DFT results

We ran r2SCAN on Y5Al3C4 (P4/mbm) and found that its unscreened Drude plasma frequency ħω_p is 2.22 eV, its unscreened plasma energy (minimum over polarisation directions) is 1.92 eV, its lowest plasmon energy is 15.54 eV, its solar-weighted absorptance of an optically thick sample is 60 %, its luminous transmittance T_lum for a 10 nm thin film is 32 % and its width of the hyperbolic region is 0.00 eV.
We ran r²SCAN+rVV10 on C8H9NO2S (P-1) and found that its modulus of the sulfur nuclear quadrupole coupling e²Qq/h is 38.8 MHz and its highest S NQR frequency is 21.3 MHz.
We ran r2SCAN on La8CO4N3 (R-3m) and found that its avg. Bader charge (La) is 1.69 e, its avg. Bader charge (C) is -2.05 e, its avg. Bader charge (O) is -1.47 e and its avg. Bader charge (N) is -1.85 e.
We ran r²SCAN+rVV10 on Ba5AcS6 (C2/m) and found that its width of the hyperbolic region is 0.00 eV and its absorptive part ε2 of the interband dielectric function averaged from 800 to 2500 nm is 0.13.
When CuNbS3 (Pnma) is calculated with r2SCAN, the ⟨V_Bader⟩(Cu) is 12.6 Å3, the ⟨V_Bader⟩(Nb) is 12.1 Å3 and the ⟨V_Bader⟩(S) is 25.0 Å3.
We ran r2SCAN on Mn3N2 (R-3c) and found that its largest local spin moment inside an integration sphere is 3.35 μB. In experiments on Mn3N2 (I4/mmm), the ordered moment is 3.4 μB (for Mn, 11 K, neutron powder diffraction).
We ran r2SCAN on MnPt3Zn (C2/c) and found that its V/N is 14.7 Å^3/atom.
We ran r2SCAN on Sr2LaPt (P4/nmm) and found that its avg. Bader charge (Sr) is 0.21 e, its avg. Bader charge (La) is 1.43 e and its avg. Bader charge (Pt) is -1.85 e.
We ran r2SCAN on Mg2Pd2CuZn5 (P4/mbm) and found that its ⟨V_Bader⟩(Mg) is 6.3 Å3, its ⟨V_Bader⟩(Pd) is 22.4 Å3, its ⟨V_Bader⟩(Cu) is 15.9 Å3 and its ⟨V_Bader⟩(Zn) is 16.5 Å3.
When Rb2AcUTe4 (P2/m) is calculated with r²SCAN+rVV10, the electron effective mass for density of states calculations is 0.46 m_0, the effective DOS Nc (T = 300 K) is 7.8e+18 cm⁻³, the CB1–CB2 separation within the CBM spin channel is 0.03 eV, the opposite-spin CB edge relative to the overall CB minimum is 0.24 eV, the hole eff. mass is 4.6 m_0 and the DOS effective mass m*_DOS (holes) is 2.6 m_0.
When Y4Pt3Ga (Pmm2) is calculated with r2SCAN, the E_form is -1.19 eV atom⁻¹.
We ran r2SCAN on TaCo2B2 (P21/m) and found that its (ρλ)_max (worst transport axis) is 17.7 ×10⁻¹⁶ Ω m².